{"compound": "ZnRh2Sc", "space_group": "No. 123", "method": "r²SCAN", "volume [Å³ per atom]": 14.7}
{"compound": "Pt14MnTa", "space_group": "No. 123", "method": "r²SCAN", "volume [Å³ per atom]": 15.3}
{"compound": "HfPr2S5", "space_group": "No. 62", "method": "r²SCAN", "volume [Å³ per atom]": 21.7}
{"compound": "Bi3Te2Se", "space_group": "No. 164", "method": "r2SCAN+rVV10", "volume [Å³ per atom]": 33.3}
{"compound": "C7H9AuCl2N", "space_group": "No. 12", "method": "r2SCAN+rVV10", "volume [Å³ per atom]": 10.9, "experiment": "volume 11.88 Å³/atom (298 K, diffraction)"}
{"compound": "Ru3Mg4Ca4H22", "space_group": "No. 215", "method": "r²SCAN", "volume [Å³ per atom]": 9.6}
{"compound": "In6Sc5Y", "space_group": "No. 71", "method": "r²SCAN", "volume [Å³ per atom]": 23.0}
{"compound": "GaPdSr", "space_group": "No. 14", "method": "r²SCAN", "volume [Å³ per atom]": 23.8}
{"compound": "Zn3Ni2La4", "space_group": "No. 12", "method": "r²SCAN", "volume [Å³ per atom]": 23.1}
{"compound": "Co2NiPt", "space_group": "Pmma", "method": "r²SCAN", "volume [Å³ per atom]": 12.0}
{"compound": "RhMnCsAs2", "space_group": "No. 119", "method": "r²SCAN", "volume [Å³ per atom]": 24.2}
{"compound": "Y3RhIr2InSn2", "space_group": "Amm2", "method": "r²SCAN", "volume [Å³ per atom]": 21.0}